Calculations on InCdSr (Imm2, No. 44) with rev-vdW-DF2 yield a calculated band-gap energy of 0.00 eV.
With GW (G0W0@r2SCAN), we obtain for Al$_{2}$MgSe$_{4}$ (I$\bar{4}$2m, No. 121) a calculated band-gap energy of 3.76 eV.
Calculations on chalcopyrite AlAgTe$_{2}$ (uniaxial strain ∥ [110]: +0.8%) with BLYP yield a calculated band-gap energy of 1.16 eV. In experiments on unstrained AlAgTe2 (I-42d), the band gap is 2.35 eV.
Calculations on Zn$_{3}$CdSe$_{4}$ (R3m, No. 160) with GW (G0W0@r2SCAN) yield a calculated band-gap energy of 2.00 eV. When Zn3CdSe4 (alloy, F-43m) is measured, the band gap is 2.46 eV (film, 15 K, photoluminescence).
Calculations on Zr2WN3 (P-3m1) with LAK yield a calculated band-gap energy of 0.00 eV.
Calculations on RhLaSi$_{3}$ (I4mm, No. 107) with PBEsol+DMFT yield a calculated band-gap energy of 0.00 eV. As measured, RhLaSi3 (I4mm) has a band gap of 0 eV (tI10 (BaNiSn3 type), a metal, no gap).
Calculations on Ga$_{3}$AlMg$_{2}$O$_{8}$ (R$\bar{3}$m, No. 166) (+3% shear deformation between [11$\bar{2}$0] and [1$\bar{1}$00]) with HSE06 yield a calculated band-gap energy of 5.36 eV.
Calculations on HfSrO$_{3}$ (Cmcm, No. 63) with HSE06 yield a calculated band-gap energy of 4.65 eV. Experimentally, HfSrO3 (cubic perovskite, Pm-3m) has a band gap of 6.1 eV.
With r2SCAN, we obtain for GaInBP$_{3}$ (P3m1, No. 156) ((0001)-plane biaxial strain: +0.5%) a calculated band-gap energy of 0.41 eV.
Calculations on Cd3PClI2 (Pm) with AM05 yield a calculated band-gap energy of 1.28 eV.
With HSE06, we obtain for Cu$_{3}$Fe$_{3}$Sb$_{2}$As (P$\bar{6}$, No. 174) (remark: not the ground state) a calculated band-gap energy of 0.00 eV.
With r2SCANh+SOC, we obtain for GaCd$_{2}$NaO$_{4}$ (I$\bar{4}$2m, No. 121) a calculated band-gap energy of 2.24 eV.
With HSE06, we obtain for AgAlO2 (Pna21) a calculated band-gap energy of 2.38 eV. Experiment gives AgAlO2 (Pna21) a band gap of 2.83 eV.
With MS-PBEl, we obtain for CdZn$_{2}$MgTe$_{4}$ (Pm, No. 6) a calculated band-gap energy of 1.23 eV.
With r2SCAN+SOC, we obtain for Ag$_{2}$MgSiSe$_{4}$ (I$\bar{4}$2m, No. 121) (uniaxial strain ∥ [001]: +3%) a calculated band-gap energy of 1.17 eV.
Calculations on Pt3SeS3Te2 (P3m1) (+2.4% biaxial strain in the (0001) plane, other dimensions held) with rVV10 yield a calculated band-gap energy of 0.00 eV.
Calculations on Ba$_{5}$SSe$_{4}$ (Immm, No. 71) with HISS yield a calculated band-gap energy of 3.16 eV.
With SCAN+rVV10, we obtain for Ag$_{2}$MgSiS$_{4}$ (I$\bar{4}$2m, No. 121) (P = 4 GPa) a calculated band-gap energy of 2.15 eV.
Calculations on Ag$_{2}$PdLiZr$_{8}$ (I4/mmm, No. 139) (+3% shear deformation between [100] and [001]) with HSE12 yield a calculated band-gap energy of 0.00 eV.
Calculations on Fr$_{2}$PBr$_{5}$ (I4mm, No. 107) with HSE06 yield a calculated band-gap energy of 3.33 eV.
Calculations on AlYSc$_{2}$N$_{4}$ (P3m1, No. 156) with r2SCANh yield a calculated band-gap energy of 2.85 eV.
Calculations on Sc$_{2}$Sr$_{2}$O$_{2}$S$_{3}$ (C2/m, No. 12) with DD-r2SCANH+SOC yield a calculated band-gap energy of 3.61 eV.
With r2SCAN, we obtain for Ir2Al3 (P-3m1) a calculated band-gap energy of 0.00 eV.
Calculations on half-Heusler SnPtZr with DSH yield a calculated band-gap energy of 1.07 eV.